Calculated properties

Sc3LuLa4O12 (space group P-1), shear strain of +3% between the [010] and [100] directions / DFT-PBE / directionally averaged hole effective mass (harmonic mean) 1.112 m_0
InAlGa2O6 (space group R3) / DFT-PBEsol / directionally averaged hole effective mass (harmonic mean) 1.637 m_0
Zn6Cd2SeS5Te2 (space group Cmm2), ε_biax = +1% in the (001) plane / PBE+D3 / directionally averaged hole effective mass (harmonic mean) 0.282 m_0
Ba2SnTiO6 (space group Amm2), +0.5% uniaxial strain along [001] / DFT-PBEsol (remark: doubtful) / directionally averaged hole effective mass (harmonic mean) 1.128 m_0
calcite lutetium borate (space group R-3c) / DFT-PBEsol / directionally averaged hole effective mass (harmonic mean) 1.264 m_0
ZnSiO3 (zinc metasilicate) (space group R32) / DFT (LDA) (remark: doubtful) / directionally averaged hole effective mass (harmonic mean) 1.329 m_0
Cs2PtC2 (space group P-3m1), -2.25% biaxial strain in the (10-10) plane, other dimensions held / DFT-r2SCAN (remark: doubtful) / directionally averaged hole effective mass (harmonic mean) 0.308 m_0
Mo2SSe3, sheet, in-plane strain: -0.75%, biaxial / DFT-r2SCAN / directionally averaged hole effective mass (harmonic mean) 0.610 m_0 / energy relative to the unstrained structure 1.863 meV/atom / average in-plane stress (tensile positive) -1.172 N/m
Sb2SeTe2, sheet, in-plane strain: +0.75%, biaxial / DFT-r2SCAN / directionally averaged hole effective mass (harmonic mean) 0.312 m_0
HfGe2SiO8 (space group Pmmm) / DFT-r2SCAN / directionally averaged hole effective mass (harmonic mean) 1.769 m_0
Sr3SeTe2 (space group P-6m2) / TASK / directionally averaged hole effective mass (harmonic mean) 0.643 m_0
pyrochlore Mn2Y2O7, [001] axis strained uniaxially by -1.5% / DFT-PBEsol (remark: doubtful) / directionally averaged hole effective mass (harmonic mean) 1.935 m_0
ZrGeO4 (zirconium germanate) (space group I-4m2) / r2SCAN+rVV10 / directionally averaged hole effective mass (harmonic mean) 4.594 m_0 / VRH shear modulus G 58.98 GPa / Young's modulus E in the Hill approximation 161.0 GPa / second-order elastic constant C11 338.1 GPa / second-order elastic constant C12 114.1 GPa
SnGeO2 (space group P4/nmm), ε_biax = +1.6% in the (001) plane / r2SCAN+rVV10 (remark: doubtful) / directionally averaged hole effective mass (harmonic mean) 0.870 m_0
Sn2CaBaO6 (space group P4/mmm) / AM05 (remark: doubtful) / directionally averaged hole effective mass (harmonic mean) 1.708 m_0
α-germanium telluride (space group R3m) / PW91 / directionally averaged hole effective mass (harmonic mean) 0.202 m_0 / VRH shear modulus G 23.76 GPa / Young's modulus E in the Hill approximation 57.59 GPa / second-order elastic constant C11 87.93 GPa / second-order elastic constant C12 18.19 GPa; vs measured: hole mass = 0.3 m_e (2e+20 carriers per cm³, density-of-states), shear modulus = 23.4 GPa (ultrasonic pulse-echo time of flight), Young's modulus = 58.5 GPa (rhombohedral, ceramic, 300 K, derived from ultrasonic sound velocities)